{"formula": "ordered ZrBr₂.₅Cl₀.₅", "sg": "Amm2, no. 38", "xc": "rVV10", "volume [Å³ per atom]": 30.1}
{"formula": "Ti₂ZrTaO₈", "sg": "P422, no. 89", "xc": "LAK", "volume [Å³ per atom]": 10.6}
{"formula": "PtCr", "sg": "P4/mmm, no. 123", "case": "-1% uniaxial strain along [001]", "xc": "DFT-r2SCAN", "volume [Å³ per atom]": 14.4}
{"formula": "Ir₂MgSe₆", "sg": "Cmmm, no. 65", "xc": "DFT-r2SCAN", "volume [Å³ per atom]": 21.9}
{"formula": "Zn₄Ni₂ScY₅", "sg": "C2/m, no. 12", "xc": "DFT-PBEsol", "volume [Å³ per atom]": 20.0}
{"formula": "β-tin(II) sulfide", "case": "+1.6% uniaxial strain along [010]", "xc": "rev-vdW-DF2", "volume [Å³ per atom]": 24.4, "measured": "unstrained SnS (Pnma): volume 24.31 Å³/atom (diffraction)"}
{"formula": "orthorhombic inverse perovskite Sr₃SiO", "case": "+1.2% biaxial strain in the (001) plane", "xc": "MACE-MPA-0 (machine-learned potential)", "volume [Å³ per atom]": 26.1, "measured": "unstrained Sr3SiO (Pnma): volume 25.54 Å³/atom (diffraction)"}
{"formula": "In₃PtLaMg", "sg": "Pmma, no. 51", "case": "-4.5% biaxial strain in the (001) plane", "xc": "MACE-MPA-0 (machine-learned potential)", "volume [Å³ per atom]": 22.7}
{"formula": "AlCo₂Ta₂As", "sg": "I-42d, no. 122", "xc": "SevenNet-0 (machine-learned potential)", "volume [Å³ per atom]": 15.7}
{"formula": "Cr₄V₃", "sg": "R-3, no. 148", "case": "+0.5% uniaxial strain along [0001]", "xc": "MACE-MPA-0 (machine-learned potential)", "volume [Å³ per atom]": 12.4}
{"formula": "GaCd₂AgSe₄", "sg": "Cm, no. 8", "case": "+1% biaxial strain in the (010) plane", "xc": "DFT-PBEsol", "volume [Å³ per atom]": 26.5}
{"formula": "AgCu₂La₈", "sg": "C2/m, no. 12", "xc": "DFT-PBEsol", "volume [Å³ per atom]": 28.6}
{"formula": "Re₃ZrS₅Te₃", "sg": "P3m1, no. 156", "xc": "r²SCAN+D3(BJ)", "volume [Å³ per atom]": 21.3}
{"formula": "americium(III) chloride", "sg": "P6₃/m, no. 176", "xc": "LDA+U", "volume [Å³ per atom]": 23.2, "measured": "volume 24.86 Å³/atom (diffraction)"}
{"formula": "AuHf₄GeC₂", "sg": "P-6m2, no. 187", "case": "-1.5% biaxial strain in the (0001) plane", "xc": "DFT-PBEsol", "volume [Å³ per atom]": 15.5}
{"formula": "Fe₃MnB₄", "sg": "C2/c, no. 15", "xc": "DFT-PBEsol", "volume [Å³ per atom]": 7.8}
{"formula": "La8O8Te3S", "sg": "P4/mmm", "xc": "MACE-MPA-0 (machine-learned potential)", "volume [Å³ per atom]": 21.7}
{"formula": "CuIrMoW", "sg": "Pmm2, no. 25", "case": "+2% uniaxial strain along [010]", "xc": "DFT-PBEsol", "volume [Å³ per atom]": 14.3}
{"formula": "Cu₄CaSbAs", "sg": "Cmmm, no. 65", "xc": "SCAN", "volume [Å³ per atom]": 16.5}
{"formula": "RuTiBa₄O₈", "sg": "Cmmm, no. 65", "xc": "MACE-MPA-0 (machine-learned potential)", "volume [Å³ per atom]": 15.9}
{"formula": "RhAgCuAl5", "sg": "P3m1", "xc": "DFT-PBEsol", "volume [Å³ per atom]": 15.4}
{"formula": "CaNbNO2", "sg": "I4/mcm", "xc": "DFT (LDA)", "volume [Å³ per atom]": 11.8}
{"formula": "PoSe3", "sg": "Im-3m", "case": "+2.25% biaxial strain in the (001) plane", "xc": "PET-MAD-S 1.6 (machine-learned potential)", "volume [Å³ per atom]": 26.8}
{"formula": "MoNb₂TaC₄", "sg": "P-1, no. 2", "case": "P-1 order", "xc": "PET-MAD-S 1.6 (machine-learned potential)", "volume [Å³ per atom]": 11.1}
{"formula": "cubic antiperovskite SnBa₃O", "case": "-3% biaxial strain in the (001) plane", "xc": "r²SCAN+SOC", "volume [Å³ per atom]": 31.4, "measured": "unstrained SnBa3O (Pm-3m): volume 32.34 Å³/atom (diffraction)"}
{"formula": "Fe₂Y₃B₂N₃", "sg": "I4/mmm, no. 139", "case": "spins ferromagnetic", "xc": "DFT-PBEsol", "volume [Å³ per atom]": 11.8}
{"formula": "SnTiS₄", "sg": "P2/m, no. 10", "xc": "optB88-vdW", "volume [Å³ per atom]": 21.4}
{"formula": "LaLiTe₂", "sg": "R-3m, no. 166", "xc": "DFT-HSE06", "volume [Å³ per atom]": 31.5}
{"formula": "Li₂HPS₄", "sg": "P1, no. 1", "case": "-1% uniaxial strain along [100]", "xc": "DFT-r2SCAN", "volume [Å³ per atom]": 18.8}
{"formula": "FePt2", "sg": "I41/amd", "case": "spins ferromagnetic", "xc": "DFT-r2SCAN", "volume [Å³ per atom]": 14.4}
{"formula": "ZrCuLa₃S₇", "sg": "P6₃, no. 173", "xc": "DFT-HSE06", "volume [Å³ per atom]": 24.0}
{"formula": "Ti4Co3IrBi4", "sg": "P-43m", "xc": "DFT-PBEsol", "volume [Å³ per atom]": 18.2}